Crystal  Symmetry  System  Theory  Remark  Cell volume per atom [Å^3/atom]  observed
CGe4Si3  P3m1  -  LDA  -  18.3  -
Co2Ge2LaZr  P-3m1  -  GGA-PBEsol  -  17.8  -
NbSSe3W  P3m1  -0.8% biaxial strain in the (0001) plane  HSE06+D3(BJ)  -  18.8  -
L21 AlNbRu2  -  -  HSE  -  14.4  volume = 14.43 Å³/atom (diffraction)
ordered Mg0.5Zn0.5S0.75Se0.25  P3m1  +1% uniaxial strain along [11-20]  PET-OMat-S (machine-learned potential)  -  22.6  -
ordered Ba2Zn0.75Cd0.25  C2/m  -  PET-MAD-S 1.6 (machine-learned potential)  -  43.9  -
AuIn2  I4/mcm  -  GGA-PBEsol  -  21.7  AuIn2 (Fm-3m): volume = 22.91 Å³/atom (diffraction)
Al2GaP3  P3m1  at 8 GPa  LDA  -  18.6  -
ordered CaS0.5Te0.5  R3m  -  mBEEF  -  38.2  -
Cr3Si  Fm-3m  +0.8% uniaxial strain along [001]  r²SCAN  doubtful  12.1  unstrained Cr3Si (Pm-3n): volume = 11.81 Å³/atom (diffraction)
AlIn2NSb2  P3m1  at 6 GPa  r²SCAN  -  23.8  -
LaTaNi2Ge2  P-3m1  -  LAK  -  18.4  -
BCu2GaS4  I-4  -  LDA  -  15.5  -
tantalum diboride  R-3m  -  r²SCAN+rVV10  -  10.4  TaB2 (P6/mmm): volume = 8.98 Å³/atom (diffraction)
ordered PtSe0.75S1.25  P3m1  -  optB88-vdW  -  20.3  -
B2Ru2Y  I4/mmm  -  GGA-PBEsol  -  14.3  -